When GaZnPS [R3m, no. 160] is calculated with HSE06+D3, the E_f is -0.71 eV atom⁻¹.

We ran r2SCAN on the Bi2Tl4Cs(100) surface [P4_2/mnm, no. 136] (remark: on (100), next to Bi, Cs and Tl) and found that its Ea(H2(g) dissociative adsorption, r2SCAN) is 1.148 eV, its ETS for H2 dissociation in r2SCAN is 1.15 eV and its E_ads(dissociated H2, adjacent fragments, r2SCAN) is 1.04 eV.

When the Pd4Ca3As4(114) surface [Immm, no. 71] is calculated with r2SCAN, the E_surf is 0.82 J/m².

We ran r2SCAN on Ga2Ir2Ac [P4/nmm, no. 129] and found that its magnetic moment is 0.00 Bohr magnetons per atom.

We ran r2SCAN+rVV10 on La2GeS [R-3m] and found that its calculated energy band gap is 0.00 eV.

When orthorhombic MgGeN2 [Pna21] is calculated with r2SCAN+rVV10, the theoretical density is 4.44 g/cm^3, the energy relative to competing phases is -261 meV atom⁻¹ and the atomization energy per atom is 4.65 eV atom⁻¹. In the lab, MgGeN2 (Pna21) shows a density of 4.41 g/cm³ (X-ray density, X-ray powder diffraction).

When WTiN2 [Pnma, no. 62] is calculated with r2SCAN, the E_f is -1.02 eV atom⁻¹.

We ran r2SCAN on the (0001) surface of Ba2Ta15O32 [R-3] and found that its meta-GGA (r2SCAN) adsorption energy for *H is -1.78 eV.

When CdPd12Zr3 [P4/mmm, no. 123] is calculated with r2SCAN, the volume per atom is 16.0 Å³/atom.

We ran r2SCAN on TiTa2C2 [C2/c] and found that its E_f is -0.73 eV atom⁻¹.

When Hg8Mg7CaO16 [C2/m, no. 12] is calculated with B3LYP, the magnetic moment is 0.00 Bohr magnetons per atom.

When the Rh2TiHf(114) surface [P4/mmm, no. 123] is calculated with r2SCAN, the E_surf is 2.00 J/m².

We ran r2SCAN on the antiperovskite InTi3N(100) surface and found that its meta-GGA (r2SCAN) adsorption energy for *Cl is -2.753 eV.

When a neutral Te monovacancy in BeCu2SiTe4 [I-4, no. 82] (Te-rich chemical potentials) is calculated with r2SCAN, the defect formation enthalpy ΔHf is 2.61 eV.

When the (10-10) surface of Hf3V2Ge3 [P63/mcm] is calculated with r2SCAN, the E_surf is 1.87 J/m².

When Rh2BaSi9 [C2/c, no. 15] is calculated with r2SCAN, the theoretical density is 4.75 g/cm^3, the energy relative to competing phases is 11 meV atom⁻¹ and the atomization energy per atom is 4.97 eV atom⁻¹.

We ran r2SCAN on CoNi [R-3m] and found that its elongation of the Wulff shape is 1, its flatness of the crystal's equilibrium form is 1, its Wulff-averaged surface energy is 2.36 J/m², its formation energy ΔEf for a 5 nm crystallite is 0.215 eV atom⁻¹ and its Wulff shape sphericity Ψ is 0.94.

We ran r2SCAN on Ta5Ga3B [P63/mcm] and found that its E_f is -0.50 eV atom⁻¹.

We ran r2SCAN on AlCuOS [P2_1/c, no. 14] and found that its volume per atom is 15.4 Å³/atom.

We ran HSE06 on KAgTe [Pnma] and found that its calculated minimum direct energy gap is 1.44 eV and its calculated electronic band gap Eg with SOC included is 1.25 eV.

When Sb on the Te site in defect chalcopyrite In2HgTe4 is calculated with the study of a defect (r2SCAN+rVV10, against HSE06's band edges), the ΔHf of the defect at EF = E_VBM + Eg/2 in its most favorable growth limit is 0.57 eV.

When Zn2TeS [I-42d, no. 122] is calculated with r2SCAN+rVV10, the theoretical density is 5.16 g/cm^3, the energy relative to competing phases is 37 meV atom⁻¹ and the atomization energy per atom is 2.95 eV atom⁻¹.

We ran r2SCAN on Ir3Fe13 [P4/mmm, no. 123] and found that its magnetic moment is 2.42 Bohr magnetons per atom.

When Ta7S12 [C2/m, no. 12] is calculated with r2SCAN+rVV10, the elongation of the Wulff shape is 1.01, the flatness of the crystal's equilibrium form is 5.55, the surface area fraction of the dominant form on the equilibrium crystal shape is 73 %, the Wulff-averaged surface energy is 0.49 J/m², the formation energy ΔEf for a 5 nm crystallite is -1.128 eV atom⁻¹ and the Wulff shape sphericity Ψ is 0.59.

When Ni12Pr2Ge7 [P-6, no. 174] is calculated with r2SCAN, the volume per atom is 13.9 Å³/atom.

When CuRh2 [P-3m1, no. 164] is calculated with r2SCAN+D4, the volume per atom is 13.0 Å³/atom.

We ran DD-r2SCANH with spin-orbit coupling on HfAg2Te3 [C2/m, no. 12] and found that its lowest direct band-to-band transition energy minus band gap in DD-r2SCANH is 0.15 eV.

We ran r2SCAN+rVV10 on Hf7SiO16 [P1, no. 1] and found that its volume per atom is 11.1 Å³/atom.

We ran r2SCAN on Hf2NbGe2 [P4/mbm] and found that its elongation of the Wulff shape is 1, its flatness of the crystal's equilibrium form is 1, its Wulff-averaged surface energy is 2.04 J/m², its formation energy ΔEf for a 5 nm crystallite is -0.460 eV atom⁻¹ and its Wulff shape sphericity Ψ is 0.96.

We ran r2SCAN on Sn2Tb2O7 [Fd-3m, no. 227] (remark: 4f moments left out) and found that its magnetic moment is 0.00 Bohr magnetons per atom. Experiment gives Sn2Tb2O7 (Fd-3m) a net moment of 0.4 μB/atom (the net moment of a non-collinear order, at 0.1 K, by neutron diffraction, on a powder).

When the Ca3B2O6(0001) surface [R-3c, no. 167] is calculated with the study of adsorption in HSE06+D4 (starting from r2SCAN's structures), the HSE06-D4 adsorption energy of CO is -0.35 eV, the HSE06-D4 adsorption energy of H2O is -0.83 eV and the E_ads(CO) − E_ads(H2O) (HSE06+D4) is 0.48 eV.

We ran r2SCAN on RuYB2 [Pnma, no. 62] and found that its magnetic moment is 0.00 Bohr magnetons per atom.